DFT results

PET-OMat-S (machine-learned potential) run on C2 Hf3 In2 Zr1 (space group P-3m1), P-3m1 atomic arrangement with 0% mixed pairs finished: V/N = 18.0 Å³/atom
PET-OMAD-S (machine-learned potential) run on Ba1 F2 (space group P4/nmm) finished: V/N = 17.8 Å³/atom [experiment: Ba1 F2 (Fm-3m): volume = 19.86 Å³/atom (diffraction)]
MACE-MPA-0 (machine-learned potential) run on Co4 Cu1 Ni3 (space group P2/m) finished: V/N = 11.1 Å³/atom
PBEsol run on As2 Hf1 Mn2 (space group I4/mmm), under biaxial strain of +0.5% in the (110) plane finished: V/N = 14.6 Å³/atom
r2SCAN run on Al1 As6 Ga1 In4 (space group Cm), under biaxial strain of +0.8% in the (001) plane finished: V/N = 26.8 Å³/atom
PET-OMat-S (machine-learned potential) run on Ba1 Ga2 Ge1 Zn1 (space group F222), I-4m2 configuration finished: V/N = 23.2 Å³/atom
HSE06 run on TiPd4Ge3 (space group I4/mmm) finished: V/N = 15.3 Å³/atom
r2SCAN+D3(BJ) run on C2 F2 O4 Xe1 (space group C2/m), under biaxial strain of -4.5% in the (100) plane finished: V/N = 16.0 Å³/atom
AM05 run on Li2BaAsP (space group I4mm) finished: V/N = 20.5 Å³/atom
r2SCAN+D3(BJ) run on In3 Te4 (space group R-3m), +1.5% [0001] uniaxial strain finished: V/N = 31.3 Å³/atom
r2SCAN+D3(BJ) run on S (space group P-1), P = 0.5 GPa finished: V/N = 25.1 Å³/atom [experiment: S (Fddd) at ambient pressure: volume = 25.52 Å³/atom (diffraction)]
PET-OMat-S (machine-learned potential) run on Ge1 N1 Sc3 (space group Pm-3m) finished: V/N = 16.7 Å³/atom
MACE-MPA-0 (machine-learned potential) run on Y2Ni3ZnGe4 (space group P-4m2), at 16 GPa finished: V/N = 14.9 Å³/atom
PBEsol run on Sn (space group R-3m) finished: V/N = 26.4 Å³/atom [experiment: Sn (I41/amd): volume = 27.05 Å³/atom (diffraction)]
PBEsol run on Ta2W5 (space group C2/m) finished: V/N = 16.2 Å³/atom
PET-OMAD-S (machine-learned potential) run on chalcopyrite CdSiAs2, -1% [001] uniaxial strain finished: V/N = 23.7 Å³/atom
PBEsol run on Ba1 Ga2 Ir1 Pt1 (space group I-4m2) finished: V/N = 20.4 Å³/atom
PBEsol run on Na4SnPb3Br12 (space group I4/m) finished: V/N = 35.7 Å³/atom
HSE06+D3(BJ) run on C12 F8 N4 O2 (space group C2/m) finished: V/N = 12.3 Å³/atom
r2SCAN run on Fe3 Ir1 N1 (space group Pm-3m) (remark: doubtful) finished: V/N = 11.3 Å³/atom
WC run on Ge1 Ir2 Mn1 (space group Fm-3m) finished: V/N = 14.0 Å³/atom
SevenNet-l3i5 (machine-learned potential) run on Mg2 O5 Sc2 (space group P63/mmc) finished: V/N = 12.5 Å³/atom
r2SCAN run on Ba2 Cu1 In4 Ir1 (space group Amm2) finished: V/N = 26.8 Å³/atom
rev-vdW-DF2 run on PtMo2Se2Te4 (space group P-6m2) finished: V/N = 25.1 Å³/atom